Compound, Space group, Case, experimental value, Method, Result
CsHgBr3, P63/mmc, -, -, DFT (PBEsol), crystallographic density D_x 5.513 g/cm³; average nearest-neighbour interatomic distance 3.015 Å; a-axis length 7.635 Å; c 6.841 Å; shortest Hg–X distance (X any atom) 2.814 Å
Hf4 N3, I4/mmm, -, -, DFT (PBEsol), crystallographic density D_x 13.80 g/cm³; average nearest-neighbour interatomic distance 2.209 Å; a-axis length 4.488 Å; c 9.034 Å; avg. 1NN shell distance (Hf site) 2.239 Å
Ag1 Cl6 Cs2 Y1, Fm3̄m, +2% equibiaxial strain in (001), -, DFT (PBEsol), crystallographic density D_x 3.724 g/cm³; average nearest-neighbour interatomic distance 2.830 Å; minimum first-shell distance around Cl 2.581 Å; longest center-to-vertex distance in the Cl coordination polyhedron 2.770 Å; (001) out-of-plane strain -1.879 %
Al2 In1 Sb3, P3m1, -, -, DFT (PBE), crystallographic density D_x 4.590 g/cm³; average nearest-neighbour interatomic distance 2.721 Å; a-axis length 4.498 Å; c 11.03 Å; mean distance between the antimony site and the 4 closest atoms 2.757 Å
CaZn2NSb, Pmmm, -, -, DFT (PBEsol), crystallographic density D_x 5.830 g/cm³; average nearest-neighbour interatomic distance 2.329 Å; a-axis length 3.322 Å; cell length b 4.930 Å; c 5.332 Å; mean distance between the nitrogen site and the 4 closest atoms 2.123 Å
C2 Nb1 Ta1, Pmm2, -, -, DFT (PBE), crystallographic density D_x 10.63 g/cm³; average nearest-neighbour interatomic distance 2.272 Å; a-axis length 2.877 Å; cell length b 3.056 Å; c 5.292 Å; mean distance between the carbon site and the 6 closest atoms 2.276 Å
Sn2Ge5C, P3m1, -, -, r2SCAN meta-GGA, crystallographic density D_x 5.656 g/cm³; average nearest-neighbour interatomic distance 2.355 Å; a-axis length 3.960 Å; c 13.24 Å; mean distance between the carbon site and the 4 closest atoms 2.285 Å
InAlAsSb, R3m, -, -, DFT (PBE), crystallographic density D_x 4.709 g/cm³; average nearest-neighbour interatomic distance 2.585 Å; a-axis length 4.394 Å; c 21.41 Å; mean distance between the aluminum site and the 4 closest atoms 2.639 Å
Ga1 In1 O4 Si1, C2/m, -, -, r2SCAN meta-GGA, crystallographic density D_x 4.536 g/cm³; average nearest-neighbour interatomic distance 1.850 Å; a-axis length 12.01 Å; cell length b 6.965 Å; c 4.845 Å; β (conventional cell) 91.57 degrees
Ca2 O6 Sn1 Zr1, Amm2, -, -, DFT (PBEsol), crystallographic density D_x 4.697 g/cm³; average nearest-neighbour interatomic distance 2.093 Å; a-axis length 4.050 Å; cell length b 8.090 Å; c 8.332 Å; mean distance between the calcium site and the 4 closest atoms 2.442 Å
N1 Ru1 V1, I4̄m2, -, -, r2SCAN meta-GGA, crystallographic density D_x 8.479 g/cm³; average nearest-neighbour interatomic distance 1.990 Å; a-axis length 4.026 Å; c 8.022 Å; mean distance between the vanadium site and the 3 closest atoms 1.996 Å
Li2PdO2, Immm, -, "density = 4.85 g/cm³ (Li2CuO2 type, single crystal, X-ray density, single-crystal X-ray diffraction), a = 2.975, b = 3.74, c = 9.354 Å (diffraction, on the paper's own axes)", r2SCAN meta-GGA, crystallographic density D_x 4.909 g/cm³; average nearest-neighbour interatomic distance 1.950 Å; a-axis length 2.991 Å; cell length b 3.742 Å; c 9.205 Å; mean distance between the palladium site and the 4 closest atoms 2.041 Å
As1 Lu2 N1, P3m1, -, -, DFT (PBEsol), crystallographic density D_x 8.183 g/cm³; average nearest-neighbour interatomic distance 2.321 Å; a-axis length 3.926 Å; c 6.672 Å; avg. 1NN shell distance (Lu site) 2.292 Å
MgAuF3, Pm-3m, -, -, DFT (PBEsol), crystallographic density D_x 7.628 g/cm³; average nearest-neighbour interatomic distance 2.126 Å; a-axis length 3.927 Å; mean distance between the gold site and the 12 closest atoms 2.777 Å
L10 iron palladium, -, -, "a = 2.73, c = 3.73 Å (L1_0, small primitive tetragonal cell)", DFT (PBEsol), crystallographic density D_x 10.22 g/cm³; average nearest-neighbour interatomic distance 2.645 Å; a-axis length 2.664 Å; c 3.712 Å; mean distance between the palladium site and the 12 closest atoms 2.651 Å
TiO2, Cmc21, -, "TiO2 (rutile, P42/mnm): density = 4.24 g/cm³ (specific gravity)", DFT (PBE), crystallographic density D_x 1.786 g/cm³; average nearest-neighbour interatomic distance 1.820 Å; a-axis length 5.947 Å; cell length b 10.30 Å; c 9.698 Å; mean distance between the titanium site and the 4 closest atoms 1.820 Å
NiAs, Cmc21, -, "a = 10.857, b = 6.268, c = 5.034 Å (diffraction, on the paper's own axes); NiAs (nickeline, P63/mmc): density = 7.78 g/cm³ (from specific gravity)", DFT (PBE), crystallographic density D_x 7.636 g/cm³; average nearest-neighbour interatomic distance 2.427 Å; a-axis length 10.94 Å; cell length b 6.312 Å; c 5.051 Å; shortest Ni–X distance (X any atom) 2.425 Å
CdSb-type zinc monoantimonide, -, -, "density = 6.33 g/cm³ (orthorhombic, 298 K), a = 6.218, b = 7.741, c = 8.115 Å (diffraction, on the paper's own axes)", DFT-LDA, crystallographic density D_x 6.715 g/cm³; average nearest-neighbour interatomic distance 2.604 Å; a-axis length 6.106 Å; cell length b 7.588 Å; c 7.991 Å; mean distance between the zinc site and the 5 closest atoms 2.672 Å
Ga3 In2 P9 Sc3 Y1, P31m, -, -, DFT (PBEsol), crystallographic density D_x 4.651 g/cm³; average nearest-neighbour interatomic distance 2.598 Å; a-axis length 6.466 Å; c 9.280 Å; mean distance between the phosphorus site and the 6 closest atoms 2.655 Å
TaNb2PO10, Pm, -, -, r2SCAN meta-GGA, crystallographic density D_x 4.364 g/cm³; average nearest-neighbour interatomic distance 1.768 Å; a-axis length 5.460 Å; cell length b 3.419 Å; c 11.43 Å; β (conventional cell) 96.00 degrees
HfGeSi2O8, P3m1, -, -, r2SCAN meta-GGA, crystallographic density D_x 2.937 g/cm³; average nearest-neighbour interatomic distance 1.670 Å; a-axis length 5.468 Å; c 9.505 Å; mean distance between the hafnium site and the 4 closest atoms 1.895 Å
In1 Si1, I4̄m2, -, -, DFT (PBE), crystallographic density D_x 5.522 g/cm³; average nearest-neighbour interatomic distance 2.788 Å; a-axis length 5.374 Å; c 2.976 Å; mean distance between the indium site and the 6 closest atoms 2.851 Å
Al2 Ti1, I4/mmm, -, Al2 Ti1 (I41/amd): density = 3.512 g/cm³ (X-ray density), DFT (PBE), crystallographic density D_x 3.461 g/cm³; average nearest-neighbour interatomic distance 2.806 Å; a-axis length 2.894 Å; c 11.67 Å; mean distance between the aluminum site and the 12 closest atoms 2.852 Å
C2 Cs2 Pd1, P3̄m1, -, "a = 5.624, c = 5.298 Å (diffraction)", DFT (PBEsol), crystallographic density D_x 4.673 g/cm³; average nearest-neighbour interatomic distance 2.211 Å; a-axis length 5.563 Å; c 5.253 Å; mean distance between the cesium site and the 12 closest atoms 3.621 Å
Sr2Zr2Bi3Cl3, Amm2, -, -, DFT (PBE), crystallographic density D_x 5.444 g/cm³; average nearest-neighbour interatomic distance 2.867 Å; a-axis length 6.381 Å; cell length b 7.369 Å; c 14.15 Å; avg. 1NN shell distance (Bi site) 3.009 Å
Pt3 Sn2 Zn3, Pmm2, -, -, DFT (PBE), crystallographic density D_x 11.88 g/cm³; average nearest-neighbour interatomic distance 2.672 Å; a-axis length 4.050 Å; cell length b 5.852 Å; c 6.011 Å; avg. 1NN shell distance (Zn site) 2.634 Å
InB2Sb3, P3m1, -, -, r2SCAN meta-GGA, crystallographic density D_x 5.867 g/cm³; average nearest-neighbour interatomic distance 2.373 Å; a-axis length 3.586 Å; c 25.50 Å; mean distance between the boron site and the 4 closest atoms 2.243 Å
La1 Li3, Fm3̄m, -, -, DFT (PBE), crystallographic density D_x 2.546 g/cm³; average nearest-neighbour interatomic distance 3.234 Å; a-axis length 7.469 Å; mean distance between the lithium site and the 8 closest atoms 3.234 Å
ZrSiC2, P63mc, -, -, DFT (PBEsol), crystallographic density D_x 4.515 g/cm³; average nearest-neighbour interatomic distance 1.950 Å; a-axis length 3.354 Å; c 10.82 Å; mean distance between the zirconium site and the 4 closest atoms 2.134 Å
β-tin nitride, P6₃/m, -, "Sn3N4 (γ, spinel, Fd-3m): density = 7.42 g/cm³", DFT (PBE), crystallographic density D_x 5.741 g/cm³; average nearest-neighbour interatomic distance 2.046 Å; a-axis length 8.916 Å; c 3.463 Å; mean distance between the tin site and the 4 closest atoms 2.055 Å
zinc thiogallate, Ama2, -, "ZnGa2S4 (defect chalcopyrite, I-4): density = 3.8 g/cm³ (structure assignment uncertain)", DFT (PBE), crystallographic density D_x 3.614 g/cm³; average nearest-neighbour interatomic distance 2.309 Å; a-axis length 7.600 Å; cell length b 7.602 Å; c 10.60 Å
magnesium germanium arsenide, P3m1, -, -, r2SCAN meta-GGA, crystallographic density D_x 4.068 g/cm³; average nearest-neighbour interatomic distance 2.442 Å; a-axis length 4.124 Å; c 6.838 Å; mean distance between the germanium site and the 4 closest atoms 2.530 Å